DFT results

Calculations on Rb2AgInCl6 double perovskite with HSE06@PBE yield a calculated smallest valence-to-conduction band gap at the same k-point of 2.236 eV.
Calculations on Nb2O5 [Pbam] with PBE+D2 yield a calculated smallest valence-to-conduction band gap at the same k-point of 2.659 eV. Measurements on Nb2O5 (orthorhombic, Pbam) find a band gap of 3.5 eV.
With GW (G₀W₀@PBE), we obtain for SiSn [F-43m] a calculated smallest valence-to-conduction band gap at the same k-point of 1.176 eV.
With DFT (PBE), we obtain for Pb2TiHfO6 [P4/mmm] a calculated smallest valence-to-conduction band gap at the same k-point of 1.566 eV.
Calculations on a sheet of GeBi2Te4 with HSE06@PBE yield a calculated smallest valence-to-conduction band gap at the same k-point of 1.084 eV.
Calculations on AgO4I [I-42m] (under biaxial strain of -1% in the (001) plane) with HSE06+D3(BJ) yield a calculated smallest valence-to-conduction band gap at the same k-point of 2.344 eV.
Calculations on GeSi7 [Pm] (under +4.5% shear between [010] and [100]) with PBE0@PBE yield a calculated smallest valence-to-conduction band gap at the same k-point of 1.492 eV.
Calculations on SnGeC2 [Cm] (+1% biaxial strain parallel to (001), zero out-of-plane strain) with HSE06@PBE yield a calculated smallest valence-to-conduction band gap at the same k-point of 2.645 eV.
Calculations on a nanosheet of WMoO6 (uniaxial Δa/a_0 = +1.5%, with a the shortest lattice vector) with rev-vdW-DF2 yield a calculated smallest valence-to-conduction band gap at the same k-point of 1.882 eV.
With r2SCAN0, we obtain for GaBSb2 [P-4m2] a calculated smallest valence-to-conduction band gap at the same k-point of 1.175 eV.
With GFN1-xTB (tight binding), we obtain for 2H-WSe2 ([1-100] axis strained uniaxially by -0.8%) a calculated smallest valence-to-conduction band gap at the same k-point of 2.019 eV. Experimentally, unstrained WSe2 (P63/mmc) has a smallest direct gap of 1.62 eV (spectroscopic ellipsometry).
With PBE0, we obtain for PbGeSSe [Pm] (under biaxial strain of +1.2% in the (001) plane) a calculated smallest valence-to-conduction band gap at the same k-point of 1.922 eV.
With r2SCAN+D3(BJ), we obtain for CsKGe2Br6 [Pm] a calculated smallest valence-to-conduction band gap at the same k-point of 3.507 eV.
Calculations on 2H-WS2 [P6_3/mmc] with rVV10 yield a calculated smallest valence-to-conduction band gap at the same k-point of 1.694 eV. When it is measured, the smallest direct gap is 2.0 eV (300 K, A exciton transition energy, exciton binding not added).
With HSE06@PBE, we obtain for MgCd2STe2 [Imm2] (under biaxial strain of +2% in the (100) plane) a calculated smallest valence-to-conduction band gap at the same k-point of 1.327 eV.
Calculations on YGaAl2N4 [P3m1] with DFT (PBE) yield a calculated smallest valence-to-conduction band gap at the same k-point of 2.409 eV.
With DFT (r2SCAN), we obtain for KCuH3 [I4/mcm] ([110] axis strained uniaxially by -2.4%) a calculated smallest valence-to-conduction band gap at the same k-point of 0.538 eV.
With DFT (PBEsol), we obtain for rutile GeO2 [P42/mnm] (+2% uniaxial strain along [001], other dimensions held) a calculated smallest valence-to-conduction band gap at the same k-point of 1.237 eV. As measured, unstrained GeO2 (rutile, P42/mnm) has a band gap of 4.68 eV (10 K, optical absorption).
With MS2, we obtain for LaScTaNbO8 [P2] a calculated smallest valence-to-conduction band gap at the same k-point of 3.991 eV.
Calculations on wurtzite BAs with DFT (r2SCAN) yield a calculated smallest valence-to-conduction band gap at the same k-point of 2.443 eV. Measurements on BAs (F-43m) find a smallest direct gap of 4.12 eV (298 K, ellipsometry).
Calculations on Ga2AlAs3 [P3m1] with GW (G₀W₀@PBE) yield a calculated smallest valence-to-conduction band gap at the same k-point of 1.198 eV.
With HSEsol, we obtain for Ge2Sc2Te5 [P-3m1] a calculated smallest valence-to-conduction band gap at the same k-point of 1.151 eV.
Calculations on Ga2SeS [P63mc] (-1% uniaxial strain along [1-100]) with HSE06@PBE yield a calculated smallest valence-to-conduction band gap at the same k-point of 2.086 eV.
With GLLB-SC, we obtain for Ga4PAs3 [Amm2] a calculated smallest valence-to-conduction band gap at the same k-point of 0.993 eV. Experiment gives Ga4PAs3 (alloy, F-43m) a band gap of 1.72 eV (film, photoluminescence).